Formula; Symmetry; System; Method; Result; lab value
ordered ScIn0.5Al0.5O3; R3, #146; (0001) biaxial strain, ε = +2%; mBJ; electron effective mass 0.67 m_0; -
lanthanum indium scandium oxide LaInSc2O6; R32, #155; -; MACE-MPA-0 (machine-learned potential); formation energy -3.09 eV/atom; -
chromium cobalt bromide CrCoBr4; Cmmm, #65; P = 4 GPa; r2SCAN meta-GGA; calculated VBM–CBM gap 0.00 eV; -
diaspore-type HGaO2; -; -; HSE06@PBE; calculated lowest direct bandgap 5.381 eV; HGaO2 (Pnma): band gap = 4.9 eV (nanostructure, UV-vis absorption)